formula	space group	system	method	remark	result	experimental value
hexagonal gadolinium oxysulfide	P-3m1, #164	-	r2SCAN	-	formation energy -3.43 eV/atom	formation enthalpy = -1744 kJ/mol, or -3.615 eV/atom (powder, average of compiled experimental values)
ordered In$_{0.625}$Al$_{0.375}$Sb	Amm2, #38	Ge on the Sb site (site 4 of 6), 1 out of 16	LDA	-	substitution energy 0.77 eV	-
LiH$_{2}$AsOF$_{6}$	Imma, #74	neutral missing Li atom, 44-atom host supercell	r2SCAN	-	net spin moment of the cell 1 μB	-
ordered Sn$_{0.125}$Ge$_{0.875}$Se	Cm, #8	-	PET-OMat-S (machine-learned potential)	doubtful: it includes the strain energy of another functional's geometry	formation energy -0.24 eV/atom	-
Fe$_{3}$Ni$_{13}$	P-6m2, #187	Au on the Ni site (next to 12 Ni), 1 out of 39	PBEsol	-	lattice constant a 4.949 Å; lattice constant c 8.066 Å; mean distance from the doped site to its 12 nearest neighbours 2.546 Å; change in volume per atom 1.395 %	-
SrNiCu$_{2}$(11-20) slab	R-3m, #166	6.2 Å thick layer	HSE06	-	work function 3.35 eV	-
AgCuCdGeSe4	C2	-	MACE-MPA-0 (machine-learned potential)	-	volume 25.6 Å³/atom	-
HgZnS2	Pmn21	(100) surface, 9.8 Å film	LDA	-	computed band gap 1.15 eV	-
Nb14WPt	Cmmm	V substituting for Nb (site 3 of 6), 1 in 28	HSE06	-	substitution energy 0.33 eV	-
Na$_{5}$HCl$_{4}$	I4/mmm, #139	-	WC	-	hole mass (harmonic mean over directions) 2.872 m_e; shear modulus (Hill average) 15.02 GPa; Young's modulus (Hill average) 37.30 GPa; elastic constant C11 43.18 GPa; elastic constant C12 19.98 GPa	-
IrPd$_{2}$Te$_{6}$(10-10) slab	P-31m, #162	12.3 Å thick layer	PBEsol	-	density of states within about 0.2 eV of the Fermi level 0.582 states/eV per atom	-
Cd$_{4}$Hg$_{3}$S$_{6}$Se	R3m, #160	neutral missing S atom (site 6 of 6), 42-atom host supercell	PBEsol	-	computed gap between filled and empty levels 0.000 eV	-